W4NbS8Se2 in Cm by HSE → calculated band gap 0.00 eV
Pd2MgCa2 in Immm, (010) face, 11.7 Å thick film by r2SCAN+rVV10 → work function 3.29 eV
Ge3C4 in Cm by GGA-PBEsol → density of states within about 0.4 eV of the Fermi level 0.173 states/eV per atom
BaSi4O9 in P-6c2, In substituting for Si (6-fold site), 1 in 8 by DFT-LDA → calculated widest gap near the Fermi level 4.343 eV, calculated gap between filled and empty levels 0.000 eV
Zn3Zr in P63/mmc by HSE → density of states within about 0.4 eV of the Fermi level 0.322 states/eV per atom
Pd4RuFe3Sc8 in I4/mmm by r²SCAN → formation energy -0.55 eV per atom
Fe4TaSc in F-43m, neutral Fe antisite on the Sc site (Fe_Sc), 24-atom simulation cell, with respect to the elemental phases by GGA-PBEsol → formation energy 0.94 eV
ZnAgHf in P-6m2, (11-20) face, 11.3 Å thick film by r²SCAN → density of states within about 0.2 eV of the Fermi level 0.834 states/eV per atom
CoHf3Si3 in C2/m by r²SCAN → density of states within about 0.4 eV of the Fermi level 0.469 states/eV per atom
Sc4ZrAg3 in P4/mmm by OFR2 → density of states within about 0.4 eV of the Fermi level 1.060 states/eV per atom
ordered Si0.5Ge0.25Sn0.25 in P2/m, In on the Si site (In_Si) (next to 1 Ge and 3 Si), 1 out of 16 by HSE (remark: doubtful: the cell isn't fully relaxed) → substitution energy 0.03 eV
BaNd2CoO5 in Immm by r²SCAN → magnetic moment 1.00 μB per atom
Pb2MgS3 in P-3m1 by GGA-PBEsol → formation energy -0.82 eV per atom
InGa3Sb4 in R3m, neutral In-on-Ga antisite (site 6 of 6), 48-atom cell, from the pure elements by SOGGA (remark: doubtful: it includes the strain energy of another functional's geometry) → formation energy 0.09 eV
NbTaCN in P3m1, (11-20) face, 8.9 Å thick film by GGA-PBEsol → calculated band gap 0.00 eV
Pt2SSe2Te in Cm, Sb on the Te site (Sb_Te) (site 2 of 2), 16.7% Sb substitution by HISS → density of states within about 0.4 eV of the Fermi level 0.081 states/eV per atom
Ga5AlSb6 in Pmm2, neutral O interstitial, 24-atom cell by r²SCAN → largest shift of a host atom 0.552 Å
thortveitite (scandium disilicate), vanadium on the Si site, 1 out of 8 by r²SCAN → net spin moment of the cell 1 μB, largest spin moment on one atom 0.781 μB
AlCu2Pt in F-43m, (110) face, 8.4 Å thick film by r²SCAN → mean distance to the nearest neighbour 2.524 Å, distance between the film's outermost nuclei 6.406 Å, shortest distance between two atoms 2.508 Å
Zn2AuY3 in P-3m1, (10-10) face, 13.0 Å thick film by r²SCAN → mean distance to the nearest neighbour 2.983 Å, distance between the film's outermost nuclei 11.56 Å, shortest distance between two atoms 2.926 Å
Sc5Ge3 in P63/mcm, vanadium on the Ge site, 1 out of 12 by GGA-PBEsol → substitution energy 3.93 eV
CuCoMgO4 in Imma, neutral O-site vacancy (V_O) (4-fold site), 28-atom simulation cell, with respect to the elemental phases by r²SCAN → formation energy 3.05 eV
ordered Cd0.2Zn0.8S in Imm2, (100) face, 3.8 Å thick film by HSEsol → calculated smallest direct gap 3.703 eV; vs experiment: Cd0.2Zn0.8S (alloy, F-43m): band gap = 3.25 eV (film, 190 nm, optical absorption)
PbCa2I6 in P-31m, 2D sheet, 2-layer by HISS+SOC → electron affinity 3.54 eV